{"formula": "moganite (silicon(IV) oxide)", "case": "+1% uniaxial strain along [001]", "xc": "Vashishta (force field)", "volume per atom [Å³ per atom]": 13, "lab value": "unstrained SiO2 (C2/c): volume 12.67 Å³/atom (298 K, diffraction)"}
{"formula": "Sn2Pb3Si3", "sg": "R3m", "xc": "LDA", "calculated VBM–CBM gap [eV]": 0.0}
{"formula": "InGa4AlN6", "sg": "P3m1", "case": "-1% uniaxial strain along [0001]", "xc": "PBE0@PBE", "calculated E_g^dir [eV]": 2.965}
{"formula": "BiSb3Se4Te2", "sg": "Pm", "case": "+3% biaxial strain in the (001) plane", "xc": "HSEsol", "calculated E_g^dir [eV]": 0.473}
{"formula": "ZrTeSe4", "sg": "Cmmm", "case": "at 1.5 GPa", "xc": "PBEsol", "unit-cell edge length a [Å]": 9.010, "unit cell dimension b [Å]": 9.072, "lattice constant c [Å]": 3.928, "density ρ [g/cm³]": 5.530, "avg. NN distance r_NN [Å]": 2.650, "⟨d_NN⟩ (Zr site, 6-fold coordination) [Å]": 2.634}
{"formula": "SrSc2TiO6", "sg": "R32", "xc": "rigid-ion Morse (force field)", "remark": "without LO-TO splitting", "highest optical phonon frequency at Γ [cm^-1]": 839}
{"formula": "MoRu9", "sg": "P-6m2", "case": "-1.5% biaxial strain in the (0001) plane", "xc": "PET-OMat-S (machine-learned potential)", "volume per atom [Å³ per atom]": 14}
{"formula": "GaSb (gallium(III) antimonide)", "case": "+1.5% biaxial strain in the (110) plane", "xc": "PBE", "calculated VBM–CBM gap [eV]": 0.0, "lab value": "unstrained GaSb (sphalerite, F-43m): band gap 0.7 eV"}
{"formula": "In2PAs", "sg": "P-4m2", "case": "+1.5% biaxial strain in the (001) plane", "xc": "GFN1-xTB (tight binding)", "remark": "without LO-TO splitting", "highest optical phonon frequency at Γ [cm^-1]": 322}
{"formula": "Co3BGe", "sg": "I4/mcm", "xc": "PBE", "largest atomic spin magnetic moment [Bohr magnetons]": 0.810}
{"formula": "GaInN2", "sg": "P3m1", "xc": "PBEsol", "calculated VBM–CBM gap [eV]": 0.2, "lab value": "In0.5Ga0.5N (alloy, wurtzite, P63mc): band gap 1.75 eV (film, 295 K, optical absorption)"}
{"formula": "IrNi3Si4", "sg": "Pm", "xc": "PBEsol", "calculated VBM–CBM gap [eV]": 0.0}